Calculated properties

- Sc4ZnAuAg6 intermetallic [I4mm, No. 107]: PET-OMat-S (machine-learned potential) E_f -0.38 eV/atom
- FeNi [Pmma]: DFT-PBEsol net magnetic moment μ 1.58 Bohr magnetons per atom; vs measured: FeNi (alloy, Fm-3m): saturation moment per atom = 1.64 μB (magnetic induction)
- ordered Hg0.8Mg0.2Se0.4Te0.6 [R3m, No. 160]: DFT-r2SCAN volume 32.5 Å^3/atom
- PbSeSnTe [P4mm, No. 99], +3% axial strain in the [001] direction: DFT-PBEsol strain averaged over the two transverse directions -0.229 %
- gallium niobium oxide GaNbO4 [C2/m, No. 12]: MACE-MPA-0 (machine-learned potential) volume 13.0 Å^3/atom; vs measured: GaNbO4 (C2): volume = 12.59 Å³/atom (diffraction)
- BAl3AsSb3 [P3m1]: SCAN+rVV10 volume 25.4 Å^3/atom
- MgMnCoPt [F-43m], on the lattice of MgMnRhPt: DFT-PBEsol elastic stiffness c12 86.64 GPa, elastic stiffness c44 79.91 GPa, maximum local spin moment 3.319 μ_B, Voigt-Reuss-Hill Poisson ratio ν_VRH 0.290, polycrystalline P-wave velocity 4.191 km/s, v_t (polycrystal) 2.277 km/s
- As2C2NbZr5 [Amm2, No. 38], using the Ti5NbC2As2 cell parameters: DFT-r2SCAN (remark: doubtful) density of electronic states g(E) within roughly 0.2 eV on either side of the Fermi level 0.291 states/eV per atom